1. Ca2Ni3As (R-3m): SevenNet-l3i5 (machine-learned potential) bulk modulus B$_{0}$ 102 GPa
2. W$_{2}$RuAl$_{3}$ (P6$_{3}$/mmc, hexagonal): DFT-PBEsol bulk modulus B$_{0}$ 213 GPa
3. Sc$_{2}$NiAl (P4/mmm, tetragonal): hybrid DFT (HSE06) bulk modulus B$_{0}$ 90 GPa
4. ordered Mg$_{0.5}$Zn$_{0.5}$Se (Pmn2$_{1}$, orthorhombic): DFT-PBEsol bulk modulus B$_{0}$ 28 GPa
5. Mg3Sc4Hf (P4/mmm): PET-OMat-S (machine-learned potential) bulk modulus B$_{0}$ 52 GPa
6. MgNiSc$_{2}$ (P4/mmm, tetragonal): DFT-PBEsol bulk modulus B$_{0}$ 76 GPa
7. MgBeCu$_{2}$F$_{8}$ (P$\bar{1}$, triclinic): HISS bulk modulus B$_{0}$ 81 GPa
8. Hf$_{2}$ZrSeS$_{5}$ (Cm, monoclinic): PET-MAD-S 1.6 (machine-learned potential) bulk modulus B$_{0}$ 52 GPa
9. Nb$_{3}$W$_{3}$Ge$_{2}$Si (P$\bar{6}$2m, hexagonal): hybrid DFT (HSE06) bulk modulus B$_{0}$ 244 GPa
10. BaCuGe$_{3}$ (I4mm, tetragonal): hybrid DFT (HSE06) bulk modulus B$_{0}$ 63 GPa
11. rock-salt YSb: DFT-PBEsol bulk modulus B$_{0}$ 66 GPa; vs observed: bulk modulus = 58 GPa (synchrotron powder X-ray diffraction under pressure)
12. YCuAu2 (P4/mmm): DFT-PBEsol bulk modulus B$_{0}$ 110 GPa
13. CuAlTe$_{2}$ (R3m, rhombohedral): MACE-MPA-0 (machine-learned potential) bulk modulus B$_{0}$ 47 GPa
14. CoZn (Pm-3m): DFT (LDA) bulk modulus B$_{0}$ 199 GPa
15. BaRhIrAl$_{2}$ (I$\bar{4}$m2, tetragonal): SG4 bulk modulus B$_{0}$ 78 GPa
16. RbMgAsBr$_{3}$Cl$_{3}$ (P1, triclinic): DFT-PBEsol bulk modulus B$_{0}$ 16 GPa